DFT results

formula & space group & case & theory & remark & result & observed \\
\hline
Sr5Mg & P-62m & (10-10) surface, 6.1 Å film & BLYP & doubtful & electronic DOS in a window of about ±0.2 eV centered on the Fermi energy 0.610 states/eV per atom & - \\
EuPt4In & F-43m & La substituting for Eu, 1 in 4 & TASK & - & electronic DOS in a window of about ±0.4 eV centered on the Fermi energy 1.103 states/eV per atom; spin polarisation near the Fermi level 71.49 %; total spin magnetic moment of the cell 20.13 μB; largest on-site spin moment 6.444 μB & - \\
MgLa$_{2}$SiO$_{6}$ & No. 87 & - & DFT (PBEsol) & - & enthalpy of formation -3.3 eV atom⁻¹ & - \\
ordered Ta$_{0.25}$Nb$_{0.75}$Mo & No. 10 & - & DFT (LDA) & - & enthalpy of formation -0.1 eV atom⁻¹ & - \\
Hf$_{2}$ZrSe$_{6}$ & No. 12 & 2D sheet, 2L & rev-vdW-DF2 & - & conduction band minimum below the vacuum level 5.3 eV & - \\
Ca2Rh3AlSi4 & P-4m2 & neutral Si vacancy (site 2 of 3), 30-atom cell, from the pure elements & DFT (r2SCAN) & - & formation enthalpy 1.6 eV & - \\
HfZr$_{2}$TaSe$_{8}$ & No. 12 & - & BEEF-vdW & - & electronic DOS in a window of about ±0.4 eV centered on the Fermi energy 0.317 states/eV per atom & - \\
InAlO$_{3}$ & No. 161 & - & hybrid DFT (HSE06) & - & unit-cell edge length a 5.129 Å; lattice parameter c 13.35 Å; density ρ 6.216 g/cc; average nearest-neighbour interatomic distance 1.927 Å; shortest interatomic distance 1.885 Å & - \\
YAu$_{4}$Zn$_{3}$ & No. 166 & - & hybrid DFT (HSE06) & - & electronic DOS in a window of about ±0.2 eV centered on the Fermi energy 0.328 states/eV per atom & - \\
ordered Sn$_{0.375}$Si$_{0.625}$ & No. 25 & neutral antisite silicon on the tin sublattice (site 1 of 3), Si-rich environment, 32 atoms per supercell & WC & doubtful: it includes the strain energy of another functional's geometry & formation enthalpy 0.2 eV & - \\
Y$_{3}$NiAl$_{3}$Ge$_{2}$ & No. 189 & (10$\bar{1}$0) slab, 6.0 Å thick layer & r2SCAN+rVV10 & - & surface energy 1.4 J/m^2 & - \\
Sc$_{6}$As$_{2}$Te$_{3}$Se & No. 12 & neutral antisite selenium on the arsenic sublattice, 36-atom supercell, elemental reference states & DFT (PBEsol) & - & formation enthalpy -0.3 eV & - \\
Hf$_{2}$TiAl$_{3}$ & No. 194 & (10$\bar{1}$0) slab, 9.2 Å thick layer & DFT (r2SCAN) & - & work function Φ 4.0 eV & - \\
LaYO3 & C2/m & - & PET-MAD-S 1.6 (machine-learned potential) & - & Debye temperature from elastic wave velocities 324.9 K & - \\
AuSnBi$_{2}$ & No. 59 & (100) slab, 3.9 Å thick layer & DFT (r2SCAN) & - & surface energy 0.4 J/m^2 & - \\
GeSi8C & Cm & neutral Si-on-Ge antisite, 60-atom cell & DFT (LDA) & - & computed energy gap between occupied and unoccupied states 0.000 eV & - \\
SrAlSiH & No. 156 & (11$\bar{2}$0) slab, 8.4 Å thick layer & DFT (r2SCAN) & - & conduction band minimum below the vacuum level 3.3 eV & - \\
Co3Ni2Cu5 & P3m1 & - & optB88-vdW & - & electronic DOS in a window of about ±0.4 eV centered on the Fermi energy 0.756 states/eV per atom; spin polarisation near the Fermi level -50.35 %; largest on-site spin moment 1.631 μB & - \\
BaYBi & No. 139 & - & HSEsol & - & computed E$_{g}$ 0.0 eV & - \\
RhCu$_{2}$Al$_{3}$ & No. 123 & (101) slab, 11.4 Å thick layer & r2SCAN+SOC & - & electronic DOS in a window of about ±0.2 eV centered on the Fermi energy 0.296 states/eV per atom & - \\
InGaWO$_{6}$ & No. 113 & (100) slab, 7.0 Å thick layer & HISS+SOC & doubtful: the cells may differ in a second way, such as a distortion that only some of them made, so their differences needn't come from the stated change & VBM depth below vacuum 9.5 eV & - \\
BaPtAuBi$_{2}$ & - & (100) slab, roughly 10 angstroms thick, using the ordered phase's crystallographic axes & DFT (PBEsol) & - & work function Φ 3.7 eV & - \\
Na3CrO4 & I-42m & (100) surface, 5.0 Å film & hybrid DFT (HSE06) & - & largest on-site spin moment 0.833 μB & - \\
ScOsGe & P-62m & neutral Os vacancy, 27-atom cell & hybrid DFT (HSE06) & - & electronic DOS in a window of about ±0.4 eV centered on the Fermi energy 0.245 states/eV per atom & - \\
ordered Mg$_{0.5}$Zn$_{0.5}$Sc & No. 99 & - & DFT (PBEsol) & - & atomic volume 20 Å³/atom & - \\
AlBiS$_{2}$ & No. 166 & (11$\bar{2}$0) slab, 7.0 Å thick layer & HISS & - & conduction band minimum below the vacuum level 4.4 eV & - \\
Hf$_{3}$Rh$_{4}$In & No. 166 & neutral rhodium vacancy (8-fold site), periodic cell with 32 atoms & DFT (PBEsol) & - & electronic DOS in a window of about ±0.4 eV centered on the Fermi energy 0.654 states/eV per atom & - \\
Sr$_{2}$Au$_{4}$GaAl$_{3}$ & No. 115 & neutral antisite gallium on the aluminum sublattice (4-fold site), 30-atom supercell, elemental reference states & DFT (r2SCAN) & - & formation enthalpy 0.1 eV & - \\
Hf$_{2}$MnPd$_{9}$ & No. 123 & niobium-on-hafnium substitution, 1 of 4 replaced & DFT (PBEsol) & - & substitutional energy 1.5 eV & - \\
Rb$_{2}$Cu$_{2}$TiS$_{4}$ & No. 132 & zirconium-on-titanium substitution, 1 of 4 replaced & HISS & - & computed largest spacing between adjacent energy levels near the Fermi level 3.091 eV; computed energy gap between occupied and unoccupied states 3.091 eV & undoped Rb2Cu2TiS4 (P42/mcm): band gap 2.19 eV (optical absorption) \\
Ga3AlP2Sb2 & Pm & neutral Ga vacancy (site 1 of 3), 32-atom cell, from the pure elements & DFT (LDA) & doubtful: it includes the strain energy of another functional's geometry & formation enthalpy 2.2 eV & - \\
YIr$_{2}$P$_{2}$ & No. 129 & (100) slab, 8.2 Å thick layer & DFT (LDA) & - & work function Φ 4.5 eV & - \\